compound  space group  system  functional  remark  calculated lowest direct band-gap energy E_dir [eV]  measured
orthorhombic InGaBP3  Imm2  -  HSE06  -  1.198  -
HgZnSe2  P3m1  -  HSE03  -  0.640  -
BN  F-43m  +2% biaxial strain in the (001) plane, other dimensions held  GLLB-SC  -  10.96  BN (hexagonal (h-BN), P63/mmc): smallest direct gap 6.4 eV (film, 300 K, photocurrent spectroscopy)
hexagonal LiBC  P63/mmc  pressure: 12 GPa  HSE06@PBE  -  2.020  -
rock-salt PbS  -  pressure: 1.5 GPa  PBEsol  doubtful: the gap is so narrow that the bands may be crossed or inverted  0.100  PbS (rocksalt, Fm-3m) at ambient pressure: smallest direct gap 0.41 eV (300 K, direct)
InGaN2  R-3m  +2% uniaxial strain along [0001]  PBE  -  0.618  In0.5Ga0.5N (alloy, wurtzite, P63mc): band gap 1.75 eV (film, 295 K, optical absorption)
CuAu-ordered Ga0.5Al0.5N  -  biaxially strained by +2.4% in the (001) plane, cell otherwise fixed  GW (G0W0@PBE)  -  3.835  -
InP  -  pressure: 2 GPa  RPBE  -  0.998  InP (F-43m) at ambient pressure: band gap 1.34 eV (298 K)
cubic VFeSb  -  pressure: 2 GPa  GW (G0W0@PBE)  -  0.986  -
β-H2CdO2  -  -2.4% biaxial strain parallel to (0001)  r2SCAN+D3(BJ)  -  2.712  -
YPtSb  F-43m  at 2 GPa  HSE06@PBE  -  1.095  YPtSb (F-43m) at ambient pressure: band gap 0.16 eV (high-temperature resistivity)
tetragonal ordered Sc0.5Al0.5N  P-4m2  -  HSE06  -  4.191  -